Computed values

HSE06 hybrid DFT gives cubic perovskite O3SrTi (biaxially strained by +2% in the (111) plane) a theoretical band gap of 3.00 eV. When unstrained O3SrTi (Pm-3m) is measured, the band gap is 3.1 eV (powder, diffuse reflectance). DFT (PBE) gives a two-dimensional crystal of Mo2SSe3 a theoretical band gap of 1.47 eV. AM05 predicts that cubic Fe3GaN (Pm-3m, cubic) has a theoretical band gap of 0.00 eV. DFT (PBE) predicts that rhombohedral CrN4W3 (R-3m, rhombohedral) has a theoretical band gap of 0.00 eV. PBE0@PBE predicts that Hf2GeSiO8 (I-4) has a theoretical band gap of 7.32 eV. PBE0@PBE predicts that wurtzite OZn (P6_3mc, hexagonal) (+2% uniaxial strain parallel to [0001]) has a theoretical band gap of 3.11 eV. Experimentally, unstrained OZn (P63mc) has a band gap of 3.2 eV (300 K). r2SCAN meta-GGA gives monoclinic Al4CdO7 (C2/c, monoclinic) (+1.2% uniaxial strain parallel to [100]) a theoretical band gap of 3.77 eV. DFT (PBE) predicts that Mg2PBr (P-6m2) (+3% shear strain between [1-100] and [11-20]) has a theoretical band gap of 0.82 eV. vdW-DF gives rhombohedral C4Ta3Zr (R-3m, rhombohedral) a theoretical band gap of 0.00 eV. DFT (PBE) predicts that tetragonal AlGa2NSb2 (I-4m2, tetragonal) (+2% biaxial strain parallel to (110), zero out-of-plane strain) has a theoretical band gap of 0.00 eV. r2SCAN meta-GGA predicts that tetragonal O9Pb2SnTi3 (P4/mmm, tetragonal) (under 8 GPa) has a theoretical band gap of 1.53 eV. DFT (PBEsol) gives tetragonal AuCl6Cs2Na (I4/mmm, tetragonal) (+2.4% biaxial strain parallel to (110), zero out-of-plane strain) a theoretical band gap of 0.98 eV.